Calculated properties

| crystal | symmetry | case | theory | remark | result | experimental value |
|---|---|---|---|---|---|---|
| Hf2ZrCoCu2Al3 | Amm2 | (010) surface, 5.6 Å film | DFT-PBEsol | - | surface energy 2.27 J/m2 | - |
| triclinic WCuO4 | - | - | DFT-r2SCAN | not the ground state | largest single-site spin moment (m_max) 0.705 μB | ordered moment = 0.67 μB (for Cu) |
| tetragonal BiInAu4Sb2 | I4/mmm, #139 | As_Bi center, 1 in 4 | DFT-r2SCAN | - | length of lattice vector a 5.716 Å; lattice constant c 11.39 Å; mean dopant–neighbour distance over the 6 closest atoms 2.726 Å; change in average atomic volume -1.712 % | - |
| tetragonal CuO | P42/mmc, #131 | Ti_Cu center, 1 in 16 | DFT-PBEsol | doubtful | substitution energy -4.05 eV | - |
| Sr3BeN2O | P4/mmm | - | BEEF-vdW | - | computed min. direct gap 1.299 eV | - |
| TaWS3Se | Pm | sheet, 3 layers | HSE12+SOC | - | computed electronic band gap 0.00 eV | - |
| trigonal Al2Zn2MgBa | P-3m1, #164 | In_Zn center, 1 in 8 | r2SCAN+SOC | - | DOS within ~0.4 eV of EF 0.439 states/eV per atom | - |
| MgSn5 | P-62m | (10-10) surface, 9.8 Å film | MACE-MPA-0 (machine-learned potential) | - | surface energy 0.30 J/m2 | - |
| monoclinic Zr2Ti3C2N3 | C2/m, #12 | - | DFT-r2SCAN | - | length of lattice vector a 10.43 Å; unit-cell parameter b 3.142 Å; lattice constant c 7.684 Å; volumetric mass density 5.963 g/cm^3; mean nearest-neighbour distance 2.157 Å; β angle of the conventional unit cell 119.9 degrees | - |
| trigonal ordered HfSe1.5Te0.5 | P3m1, #156 | As_Te center (site 1 of 2), 1 in 8 | r2SCAN+D3(BJ) | - | length of lattice vector a 3.788 Å; lattice constant c 25.42 Å; mean dopant–neighbour distance over the 3 closest atoms 2.646 Å; change in average atomic volume -0.924 % | - |
| orthorhombic CdZn2MgO4 | Pmmm, #47 | - | DFT-PBEsol | - | heat of formation -1.61 eV/atom | - |
| cubic Al16Ir7Ti6 | Fm-3m, #225 | Au_Ir center (site 1 of 2), 1 in 7 | LAK | - | DOS within ~0.4 eV of EF 0.378 states/eV per atom | - |